First-principles data

## Rh<sub>2</sub>BaB<sub>2</sub> (I4/mmm)
r2SCAN+rVV10 results
mean atomic volume: 17 A^3/atom
measured: volume = 17.24 Å³/atom (diffraction)

## TlSbSe<sub>2</sub> (C2/m)
r2SCAN+rVV10 results
mean atomic volume: 28 A^3/atom
measured: TlSbSe2 (Cmmm): volume = 28.21 Å³/atom (diffraction)

## Cu3Ga4Al (R-3m)
r2SCAN meta-GGA results
mean atomic volume: 15 A^3/atom

## USb2 (P4/nmm)
r2SCAN meta-GGA results
mean atomic volume: 28 A^3/atom
measured: volume = 26.59 Å³/atom (diffraction)

## PbPt<sub>2</sub>Lu<sub>2</sub>Gd<sub>3</sub> (I-42m)
r2SCAN meta-GGA results
mean atomic volume: 26 A^3/atom

## AuYSi (P6<sub>3</sub>/mmc)
r2SCAN meta-GGA results
mean atomic volume: 21 A^3/atom
measured: AuYSi (P63mc): volume = 20.03 Å³/atom (diffraction)

## BaLiHTe (P3m1)
r2SCAN+rVV10 results
mean atomic volume: 23 A^3/atom

## InNi<sub>2</sub>MgY<sub>4</sub> (Amm2)
r2SCAN meta-GGA results
mean atomic volume: 24 A^3/atom